BiSb3S3Te3, atomically thin sheet, +3% biaxial strain in its plane
functional: PBE
remark: doubtful
conduction band minimum below the vacuum level: 4.57 eV

SnZr2S6, atomically thin sheet
functional: PBEsol
valence band maximum below the vacuum level: 6.56 eV

rhombohedral Sb [R-3m, #166]
functional: PET-MAD-S 1.6 (machine-learned potential)
volume: 31.7 Å³ per atom
lab value: volume = 29.96 Å³/atom (4 K, diffraction)

2H-GaSb, +2.4% biaxial strain in the (0001) plane
functional: PBE
volume: 31.2 Å³ per atom

cubic Na3GaF6 [Fm-3m, #225]
functional: PBEsol
calculated E_g: 5.44 eV

orthorhombic PtPdAuIn [Pmm2, #25], +1% biaxial strain in the (001) plane
functional: PBEsol
density of states within about 0.2 eV of the Fermi energy: 0.301 states/eV per atom
mean Fermi velocity ⟨v_F⟩: 8.019 10⁵ m/s

GaAl2AsSb2 [Cm]
functional: WC
remark: doubtful: it includes the strain energy of another functional's geometry
heat of formation: -0.21 eV per atom

TaC [P-62m]
functional: SevenNet-0 (machine-learned potential)
elastic modulus C44: 95.11 GPa

monoclinic YAlO3 [Cm, #8]
functional: r2SCAN
m_e*: 0.79 m_0

SrEu [Cmmm]
functional: HSEsol
maximum spin magnetic moment on a single atom: 7.280 μ_B

trigonal Nb2Mo2SSe7 [P3m1, #156], +0.5% biaxial strain in the (0001) plane
functional: PBE+D3(BJ)
out-of-plane strain normal to (0001): -0.209 %

orthorhombic SnGeSe2 [Pmc21, #26], +1% uniaxial strain along [100]
functional: GLLB-SC
harmonic average of the effective mass of holes over crystal directions: 0.400 m_0

monoclinic PtNi4Zn5 [C2/m, #12], +3% uniaxial strain along [100]
functional: PBE
volume: 12.8 Å³ per atom

monoclinic In2AlPSb2 [C2/m, #12], at 4 GPa
functional: PBE
distance from In to its farthest first-shell neighbor: 3.095 Å
volumetric strain: -9.809 %

Ca2CoAg [P4/mmm]
functional: optB88-vdW
density of states within about 0.2 eV of the Fermi energy: 0.916 states/eV per atom
mean Fermi velocity ⟨v_F⟩: 2.760 10⁵ m/s
degree of spin polarisation around E_F: -59.64 %
maximum spin magnetic moment on a single atom: 0.832 μ_B

monoclinic SrAgFeO3 [P2/m, #10]
functional: PBEsol
D_calc: 5.725 g/cc
mean nearest-neighbour (NN) spacing: 1.982 Å
a: 5.890 Å
lattice parameter b: 3.374 Å
cell length c: 9.159 Å
cell angle beta (conventional cell): 107.5 °

monoclinic Mg3Zn3W2N8 [Pm, #6]
functional: SevenNet-l3i5 (machine-learned potential)
shear modulus (VRH average): 42.38 GPa
Young's modulus E in the Hill approximation: 113.8 GPa
ν (Hill average): 0.343
aggregate compressional wave velocity V_P: 5.442 km/s
transverse wave speed c_T in a polycrystalline solid: 2.661 km/s
Debye temperature derived from elastic moduli: 378.6 K

orthorhombic TiNbGa2 [Pmmm, #47]
functional: LDA
remark: without LO-TO splitting
ω_max(Γ): 277 cm-1

cubic MgSr2TeO6 [Fm-3m, #225], on the lattice of MgBa2TeO6
functional: r2SCAN
m_e*: 0.36 m_0

cubic Mg3ZnO4 [Pm-3m, #221]
functional: SevenNet-0 (machine-learned potential)
aggregate compressional wave velocity V_P: 7.753 km/s
transverse wave speed c_T in a polycrystalline solid: 4.359 km/s
Debye temperature derived from elastic moduli: 675.0 K

α-Ti [P63/mmc]
functional: PBE
volume: 17.4 Å³ per atom
lab value: volume = 17.64 Å³/atom (diffraction)

Ni3Zn5O8 [P3m1]
functional: PBE+U
maximum spin magnetic moment on a single atom: 1.800 μ_B

tetragonal CdHgSe2 [P4/mmm, #123], started as Amm2
functional: r2SCAN
heat of formation: -0.37 eV per atom

NbMoS3Se [P3m1], at 2 GPa
functional: r2SCAN+D3(BJ)
volume: 18.6 Å³ per atom